First-principles data

DFT-HSE06 gives BaPtSn2 [R-3m] a mean atomic volume of 28.4 Å3/atom.
HSE12 gives Nb2Cu [I4/mcm] a mean atomic volume of 15.9 Å3/atom.
PET-OMAD-S (machine-learned potential) gives L12 Pt3In (uniaxial [111] strain of +1.5%) a mean atomic volume of 16.0 Å3/atom. Measurements on unstrained Pt3In (Pm-3m) find a volume of 15.86 Å³/atom (diffraction).
vdW-DF3-opt2 gives Al4NAs2Sb [I-4] a mean atomic volume of 20.4 Å3/atom.
MACE-MPA-0 (machine-learned potential) predicts that 2H-copper aluminum oxide ((10-10)-plane biaxial strain: +0.8%) has a mean atomic volume of 10.4 Å3/atom. Experiment gives unstrained CuAlO2 (P63/mmc) a volume of 9.99 Å³/atom (diffraction).
PET-OMat-S (machine-learned potential) gives Re3Ga [Fm-3m] a mean atomic volume of 14.9 Å3/atom.
DFT-r2SCAN predicts that Sc2CuAgSe4 [Cm] (pressure: 3 GPa) has a mean atomic volume of 21.2 Å3/atom.
Hartree-Fock+SOC predicts that rocksalt tin selenide (uniaxial [111] strain of -3%) has a mean atomic volume of 30.9 Å3/atom. Experimentally, unstrained SnSe (Fm-3m) has a volume of 27.27 Å³/atom (diffraction).